First-principles data

PBE+D3(BJ) run on Li3Sb in Fm-3m, at 4.5 GPa finished: calculated lowest direct bandgap = 3.238 eV; vs measured: Li3Sb (Fm-3m): smallest direct gap = 3.1 eV (film, optical)
DFT (r2SCAN) run on NiCuAl in P3m1 finished: volume = 12.1 Å3/atom
AM05 run on Ge3C in P-4m2 finished: formation energy = 0.55 eV per atom
PET-OMAD-S (machine-learned potential) run on HfTi2N3 in I4/mmm finished: elastic constant C44 = 113.4 GPa, Poisson's ratio from the Hill-averaged bulk and shear moduli = 0.244, polycrystalline P-wave velocity = 7.242 km s⁻¹, polycrystalline shear wave velocity = 4.216 km s⁻¹, Debye characteristic temperature from elastic data = 643.9 K
revPBE run on Cr3Si-type Nb3Sb, at 3 GPa (remark: doubtful) finished: mean density of states in a window of roughly ±0.2 eV centred on EF = 0.465 states/eV per atom
hybrid DFT (HSE06) run on B1 PbSe finished: calculated lowest direct bandgap = 0.702 eV; vs measured: smallest direct gap = 0.29 eV (rocksalt, 300 K, direct)
HSE06+D3(BJ) run on Nowotny–Juza LiZnAs finished: calculated band gap = 1.60 eV; vs measured: band gap = 1.51 eV
DFT-PBEsol run on WC-type NbN, -2% [11-20] uniaxial strain finished: volume = 10.5 Å3/atom; vs measured: unstrained NbN (P-6m2): volume = 10.44 Å³/atom (diffraction)
DFT (r2SCAN) run on TaMoN2 in P-6m2 finished: volume = 10.4 Å3/atom
DFT-PBE run on 3C-SiC in F-43m, at 20 GPa finished: hole eff. mass (directional harmonic avg.) = 0.511 m0; vs measured: SiC (3C, F-43m) at ambient pressure: hole mass = 0.45 m_e
HSE06@PBE run on hexagonal LiO in P63/mmc, -1.5% biaxial strain in the (11-20) plane finished: calculated band gap = 4.50 eV; vs measured: unstrained LiO (P63/mmc): optical gap = 3.0 eV (powder, 295 K, UV/Vis diffuse reflectance)
DFT (r2SCAN) run on Al3NP2 in P3m1, -1.6% biaxial strain in the (11-20) plane finished: strain along the (11-20) plane normal = 1.220 %
DFT-PBEsol run on Sc2YN3 in I4/mmm finished: volume = 12.3 Å3/atom
revPBE run on Ta2RuCu in I4/mmm finished: mean density of states in a window of roughly ±0.2 eV centred on EF = 0.711 states/eV per atom, average vF = 4.722 10⁵ m/s
DFT (r2SCAN) run on Mo2AsP in P-6m2 finished: lowest zone-center optical phonon frequency (negative if imaginary) = 191.8 1/cm, phonon contribution to the basal-plane electrical resistivity at 300 K = 15.59 micro-ohm cm, e-ph resistivity at 300 K (I ∥ c) = 10.59 micro-ohm cm, λ = 0.285, conduction-electron mean free path at 300 K = 8.951 nm
PBE+D3(BJ) run on Na2HgO2 in I4/mmm, -4.5% (001) biaxial strain (remark: doubtful) finished: hole eff. mass (directional harmonic avg.) = 1.806 m0
DFT-PBEsol run on β-SnTe, at 6 GPa finished: polycrystalline P-wave velocity = 4.088 km s⁻¹, polycrystalline shear wave velocity = 2.234 km s⁻¹, Debye characteristic temperature from elastic data = 244.1 K; vs measured: SnTe (Fm-3m) at ambient pressure: longitudinal speed of sound = 3005 m/s, or 3.005 km/s, transverse speed of sound = 1838 m/s; SnTe (cubic, Fm-3m) at ambient pressure: Debye temperature = 132 K
DFT-PBEsol run on magnesite (MgCO3), +0.5% (0001) biaxial strain finished: electron effective mass m* = 1.17 m0
DFT-PBEsol run on CuSe2 in Pnnm finished: bulk modulus K = 80 GPa
DFT (r2SCAN) run on AlB2-type VB2, at 15 GPa finished: phonon contribution to the basal-plane electrical resistivity at 300 K = 7.384 micro-ohm cm, e-ph resistivity at 300 K (I ∥ c) = 5.247 micro-ohm cm, λ = 0.296, conduction-electron mean free path at 300 K = 11.45 nm; vs measured: VB2 (P6/mmm) at ambient pressure: resistivity = 16 μΩ cm, resistivity = 13 μΩ cm (295 K, handbook value)
DFT-PBE run on NiRhAl2 in P4/mmm, lattice parameters set to TiRhAl2 values finished: total magnetic moment per atom = 0.00 Bohr magnetons per atom
DFT (LDA) run on ringwoodite (Mg2SiO4), +0.8% (001) biaxial strain finished: calculated lowest direct bandgap = 4.866 eV; vs measured: unstrained Mg2SiO4 (forsterite, Pnma): band gap = 7.8 eV
RPBE run on BN in F-43m finished: volume = 6.0 Å3/atom; vs measured: volume = 5.91 Å³/atom (diffraction)
DFT-PBEsol run on wurtzite BP in P63mc, +3% [0001] uniaxial strain finished: Hill-averaged shear modulus GH = 158.1 GPa, E_VRH = 352.2 GPa, elastic constant C11 = 400.9 GPa, elastic constant C12 = 56.95 GPa, elastic constant C13 = 14.76 GPa; vs measured: unstrained BP (F-43m): shear modulus = 157 GPa (polycrystal, derived from nanoindentation modulus and X-ray bulk modulus), Young's modulus = 324 GPa